First-principles data

Crystal; Space group; System; Theory; Remark; Calculated band gap E_g [eV]; measured
intermetallic Ca2ScCu9; #12; (1 0 0)-oriented surface, 12.2 Å thin film; HSE06; -; 0.0; -
PbMn2Br6; C2/m; sheet, 2 layers; HSE06+D3(BJ); -; 3.9; -
Ba2AuSe (barium gold selenide); #63; -; HSE06; -; 0.0; -
intermetallic SrScPd2Al; #119; -; vdW-DF; -; 0.0; -
intermetallic MoMnFeGa; #216; (1 1 0)-oriented surface, 6.1 Å thin film; PBEsol; -; 0.0; -
HfGeSe4; #88; -; HSE06; -; 0.0; -
AgCd2GaSe4 (silver cadmium gallium selenide); #121; (1 0 0)-oriented surface, 15.0 Å thin film; HSE06; -; 1.6; bulk AgCd2GaSe4 (Pmn21): band gap = 1.7 eV (293 K, optical absorption edge)
intermetallic SrMg6In2; #123; -; PBEsol; -; 0.0; -
Fe4Rh5Zn; P4/mmm; (110) surface, 8.4 Å film; HSEsol; -; 0.0; -
intermetallic Rh4Co; #87; (1 1 0)-oriented surface, 12.5 Å thin film; HISS; -; 0.0; -
TlCrVI6 (thallium chromium vanadium iodide); #149; (11-20)-oriented surface, 3.5 Å thin film; HISS; doubtful: a label or description may not fit the structure that was computed; 3.0; -
intermetallic CrRh2; #194; (10-10)-oriented surface, 4.6 Å thin film; PBEsol+DMFT; -; 0.0; -
Y4SnTe4; C2/m; (010) surface, 4.3 Å film; HSE06; -; 0.9; -
intermetallic PtPdIn; #12; (0 1 0)-oriented surface, 6.2 Å thin film; HSE06; -; 0.0; -
Pd4AgSn; -; (100) film, about 8 Å thick (on the ordered crystal's own axes); HSE12; -; 0.0; -
HgZn2S3; Fdd2; (010) surface, 11.7 Å film; BEEF-vdW; -; 1.6; -